At the PET-MAD-S 1.6 (machine-learned potential) level, Au$_{3}$Na$_{2}$(100) surface (#71) (4.8-Å-thick slab) shows a surface energy per unit area of 0.69 J/m².

According to HSE06@PBE, hexagonal Y$_{2}$O$_{2}$S(11$\bar{2}$0) surface (7.5-Å-thick slab) has an E$_{vac}$ − E$_{CBM}$ of 1.54 eV.

At the rev-vdW-DF2 level, SnSi$_{2}$CGe$_{2}$(100) surface (#44) (7.7-Å-thick slab) shows a WF of 4.96 eV.

At the HSE06@PBE level, BiLiO$_{3}$ (#167) shows a calculated E$_{g}$ of 1.69 eV. Measurements on BiLiO3 (Pccn) find an optical gap of 1.7 eV (diffuse reflectance).

At the PET-OMat-S+D3(BJ) (machine-learned potential) level, a nanosheet of In$_{2}$SeS (#164) (3 monolayers) shows a cleaving energy of 0.32 J/m².

At the PBEsol level, the (001) surface of RuNiGeSi (P21) (9.3 Å film) shows a surface energy per unit area of 2.24 J/m².

According to PBEsol, AlGa$_{3}$In$_{2}$SbAs$_{5}$ (#8) has an a of 15.48 angstrom, a b lattice parameter of 4.128 angstrom and a c-axis length of 9.940 angstrom.

According to PET-OMat-S (machine-learned potential), TaB (#225) has an atomic volume of 12.1 Å3/atom. In the lab, TaB (Cmcm) shows a volume of 11.21 Å³/atom (diffraction).

According to SevenNet-l3i5 (machine-learned potential), a neutral vacant hafnium site (site 3 of 3) in NbTaHf$_{2}$C$_{4}$ (#12) (supercell size: 32 atoms, reference: pure elements) has an energy of formation of 6.32 eV.

According to PET-OMat-S (machine-learned potential), FeRuZr$_{2}$Se$_{2}$ (#160) has an E$_{f}$ of -0.57 eV per atom.

At the PBE+D4 level, GaInAs$_{2}$ (#156) shows a calculated E$_{g}$ of 0.00 eV. Experimentally, Ga0.5In0.5As (alloy) has a band gap of 0.8 eV (polycrystal, 100 K, direct, n = 5e16 to 2.5e18 cm-3, photoconductivity).

At the LDA level, B$_{3}$N$_{2}$P(010) surface (#8) (8.0-Å-thick slab) shows an electronic DOS in a window of about ±0.2 eV centered on the Fermi energy of 0.079 states/eV per atom.

At the SevenNet-0+D3(BJ) (machine-learned potential) level, SnHfSr$_{2}$O$_{6}$ (#87) shows an atomic volume of 13.6 Å3/atom.

According to PBEsol, Zn$_{3}$MgO$_{4}$ (#221) has a mean electronic dielectric constant ε$_{∞}$ of 4.842, an isotropically averaged refractive index n(λ → ∞) of 2.200 and a Δn (n$_{e}$ − n$_{o}$) of 0.000.

According to PBE, rutile VO$_{2}$(100) surface (#136) (11.5-Å-thick slab) has an electronic DOS in a window of about ±0.2 eV centered on the Fermi energy of 0.459 states/eV per atom, a spin polarisation near the Fermi level of 96.48 % and a largest atomic spin magnetic moment of 1.301 μB.

At the PBE+D3(BJ) level, a sheet of AuAlSe2 (Pmn21) (3 layers) shows a mean nearest-neighbour (NN) spacing of 2.448 angstrom, an out-of-plane distance between the outermost atoms of 14.23 angstrom and a mean interlayer d-spacing of 5.468 angstrom.